Task: estimate the PBEsol+D3(BJ) result for C4H4O2 (space group P2_1) (P = 1 GPa).
Answer: mean electron effective mass 1.77 electron masses

Task: estimate the OFR2 result for HfZr2Se3Te2S (space group Cm).
Answer: density of states within about 0.2 eV of the Fermi level 0.109 states/eV per atom

Task: estimate the r²SCAN result for the Zr-Cu-Al compound ZrCuAl (space group Imma) (lattice fixed to that of TiCuAl).
Answer: mean distance to the nearest neighbour 2.605 Å and mean distance from the Zr site to its 16 nearest neighbours 2.947 Å

Task: estimate the BLYP result for H4MnAs3NS6 (space group R3).
Answer: largest spin moment on one atom 4.457 μB

Q: What does PET-OMat-S+D3(BJ) (machine-learned potential) give for Mg4Te2I3Br (space group Cm)?
A: The volume is 29.5 Å³ per atom.

Task: estimate the PET-OMAD-S (machine-learned potential) result for Cd6SSe2Te3 (space group Pmm2).
Answer: bulk modulus 46 GPa

Task: estimate the r2SCAN+rVV10 result for Pb2Sb2S3Po2 (space group P-3m1).
Answer: bulk modulus 42 GPa

Q: What does OFR2 give for hexagonal close-packed Al (uniaxial [0001] strain of +0.8%) (remark: doubtful: the k-mesh, or the interpolation on it, may be too coarse)?
A: The volume is 16.0 Å³ per atom.
In the lab, unstrained Al (Fm-3m) shows a volume of 16.41 Å³/atom (diffraction).

Task: estimate the PET-OMat-S (machine-learned potential) result for the Ti-Au-In compound Ti3Au2In (space group P4/mmm).
Answer: volume 17.8 Å³ per atom

Task: estimate the GGA-PBEsol result for NaLiGeTeO6 (space group R3) (on the lattice of NaLiTiTeO6).
Answer: median energy of the optical transitions 8.886 eV

Q: What does SevenNet-0 (machine-learned potential) give for the Ca-Au-Mg compound Ca5Au4Mg (space group P4/mmm)?
A: The elastic constant C44 is 17.66 GPa, the Poisson's ratio (Hill average) is 0.333, the longitudinal speed of sound in a polycrystal is 3.006 km/s, the transverse speed of sound in a polycrystal is 1.504 km/s and the elastic Debye temperature is 170.2 K.

Task: estimate the GFN1-xTB (tight binding) result for the tin germanide SnGe (space group Pmma).
Answer: elastic Debye temperature 213.8 K

Task: estimate the HSE result for the calcium tantalum oxide Ca2TaO4 (space group I4/mmm) (lattice fixed to that of Sr2TaO4).
Answer: calculated band gap 0.00 eV

Task: estimate the HSE result for Ca2TeF2 (space group P-3m1) (-1.5% biaxial strain parallel to (11-20)).
Answer: strain normal to the (11-20) plane 1.603 %

Task: estimate the PBEsol+DMFT result for the barium manganese sulfide Ba2MnS3 (space group Pnma) (remark: not the ground state).
Answer: largest lasting moment of a d shell in the paramagnet 4.720 μB and largest instantaneous moment of a d shell 4.750 μB

Task: estimate the MS2 result for V2Cu (space group P-3m1) (remark: doubtful: it includes the strain energy of another functional's geometry).
Answer: formation energy 0.16 eV per atom